First-principles data

[SevenNet-0 (machine-learned potential)] rhombohedral GeO12SiSn2Zn4 in R3, rhombohedral: cell volume per atom = 10.5 A^3/atom
[PW91] SrCd3F8 in Pm-3m, at 4 GPa: cell volume per atom = 13.8 A^3/atom
[PBEsol] PbZnSnSe4 in I-4, -1% uniaxial strain along [001]: cell volume per atom = 30.2 A^3/atom
[SCAN] cadmium chromium selenide spinel: cell volume per atom = 22.3 A^3/atom [observed: volume = 22.07 Å³/atom (diffraction)]
[PBEsol] full-Heusler MnRh2Ti: cell volume per atom = 13.9 A^3/atom
[AM05] rhombohedral Li2NbO6Ta in R3, rhombohedral, +0.8% biaxial strain parallel to (0001): cell volume per atom = 10.8 A^3/atom
[PBEsol] trigonal Al10MoW in P312, trigonal: cell volume per atom = 15.2 A^3/atom
[PBE+U] monoclinic F5HgMn in P21/c, monoclinic: cell volume per atom = 15.4 A^3/atom